Q: What does PET-MAD-S 1.6+D3(BJ) (machine-learned potential) give for Zn2PBr in R3m (-1% biaxial strain in the (0001) plane)?
A: The cell volume per atom is 23 Å3/atom.

Q: What does PBE+D3(BJ) give for hexagonal NbMo2ReS8 in P-6m2 (-1% biaxial strain in the (0001) plane)?
A: The net spin moment is 0.0 μ_B/atom.

Task: estimate the PW91 result for K2TaNbO6 in R3m (+1.5% biaxial strain in the (0001) plane).
Answer: directionally averaged hole effective mass (harmonic mean) 1.611 m_e, strain energy 5.106 meV/atom and average in-plane stress (σ_xx + σ_yy)/2 (tensile > 0) 3.961 GPa

Q: What does PBE+D3(BJ) give for 1T-HfS2 (+0.8% biaxial strain in the (0001) plane)?
A: The strain energy is 1.329 meV/atom and the average in-plane stress (σ_xx + σ_yy)/2 (tensile > 0) is 1.328 GPa.

Q: What does revPBE give for monoclinic Y2Sc3N5 in C2/m (remark: doubtful: so small a gap may close between the k-points)?
A: The calculated E_gap is 0.1 eV.

Task: estimate the PBE result for Zn2SeTe in P-4m2 (-1% uniaxial strain along [110]).
Answer: strain energy 0.406 meV/atom and σ_uniaxial (tensile > 0) -0.427 GPa

Q: What does PET-OMAD-S (machine-learned potential) give for cubic Cu3Hg3P4 in P-43m?
A: The cell volume per atom is 19 Å3/atom.

Q: What does EAM (force field) give for hexagonal CoPt in P6_3/mmc?
A: The Hill-averaged shear modulus G_H is 66.09 GPa, the Young's modulus E in the Hill approximation is 181.2 GPa, the elastic stiffness constant C11 is 334.0 GPa, the elastic stiffness constant C12 is 208.9 GPa, the elastic stiffness constant C13 is 170.8 GPa and the elastic stiffness constant C33 is 333.9 GPa.
In the lab, CoPt (phase not stated) shows a Young's modulus of 196.13 GPa (tempered after quenching, partly ordered).

Q: What does mBJ give for TiSiO4 in P21/c (on the lattice of GeSiO4)?
A: The calculated E_gap is 2.8 eV.

Q: What does PBE give for cubic DyPtBi in F-43m (+1% biaxial strain in the (001) plane, other dimensions held)?
A: The average nearest-neighbor distance is 2.955 Å, the shortest Dy–X distance (X in the first shell) is 2.955 Å and the longest center-to-vertex distance in the Dy coordination polyhedron is 2.955 Å.

Q: What does PET-OMat-S (machine-learned potential) give for cubic Mg2Ge?
A: The bulk modulus is 51 GPa.
In the lab, it shows a bulk modulus of 54.6 GPa (single crystal, from measured single-crystal elastic constants).

Q: What does rev-vdW-DF2 give for AlPb2NbO6 in Amm2 (Amm2 order with 67% unlike pairs)?
A: The directionally averaged hole effective mass (harmonic mean) is 0.563 m_e.

Task: estimate the SevenNet-l3i5 (machine-learned potential) result for tetragonal Tl12NFBr8 in P4/m.
Answer: lowest ω_opt(Γ) (< 0 if imaginary) -36.71 1/cm

Q: What does PBE give for WC in P63mc?
A: The bulk modulus is 265 GPa.
In the lab, WC (P-6m2) shows a bulk modulus of 383 GPa (ceramic, hot-pressed, 2.8 wt% W2C, about 1% porosity).

Task: estimate the PBE result for rhombohedral Co3NiGe4 in R3 (on the lattice of Co3NiSi4).
Answer: electronic density of states near the Fermi level (within about 0.2 eV) 0.386 states/eV per atom

Q: What does LDA give for corundum-type Ga2O3?
A: The mass density is 6.574 g cm⁻³, the average nearest-neighbor distance is 1.916 Å, the lattice parameter along the a axis is 4.961 Å, the lattice constant c is 13.33 Å and the average distance from the Ga site to its 6 nearest neighbors is 1.987 Å.
In the lab, it shows a density of 6.44 g/cm³ (alpha) and a = 4.982, c = 13.439 Å (corundum).

Q: What does PBE give for monoclinic WAl4 in Cm?
A: The shortest W–X distance (X in the first shell) is 2.556 Å and the longest center-to-vertex distance in the W coordination polyhedron is 2.846 Å.

Task: estimate the PBEsol+U result for rhombohedral ScGaZnO4 in R3m.
Answer: calculated E_gap 2.6 eV

Q: What does rev-vdW-DF2 give for monoclinic ordered GeS0.25Se0.25Te0.5 in Pm?
A: The cell parameter along the b axis is 4.007 Å, the mass density is 5.353 g cm⁻³, the average nearest-neighbor distance is 2.627 Å, the conventional unit-cell parameter β is 90.63 °, the shortest Te–X distance (X in the first shell) is 2.765 Å and the longest center-to-vertex distance in the Te coordination polyhedron is 2.777 Å.

Q: What does HSE06@PBE give for rhombohedral ordered AgTa0.5Nb0.5O3 in R3?
A: The calculated E_gap is 4.0 eV.

Task: estimate the PBE result for tetragonal ordered MnGa0.5Al0.5Ge in P4mm (-2.4% biaxial strain in the (110) plane, other dimensions held) (remark: doubtful: it includes the strain energy of another functional's geometry).
Answer: strain energy 48.30 meV/atom

Task: estimate the PET-MAD-S 1.6 (machine-learned potential) result for tetragonal NbN in I4_1md.
Answer: bulk modulus 298 GPa
In the lab, NbN (hexagonal epsilon-NbN, P63/mmc) shows a bulk modulus of 360 GPa (powder, synchrotron XRD in diamond-anvil cell).

Q: What does LDA give for CdSiN2 in P-6m2?
A: The N(E_F) is 0.391 states/eV per atom and the average Fermi velocity is 4.479 10⁵ m/s.

Q: What does PBEsol+D3(BJ) give for 2H-CuAlO2 in P63/mmc (+2.4% biaxial strain in the (0001) plane, other dimensions held)?
A: The strain energy is 12.96 meV/atom and the average in-plane stress (σ_xx + σ_yy)/2 (tensile > 0) is 8.459 GPa.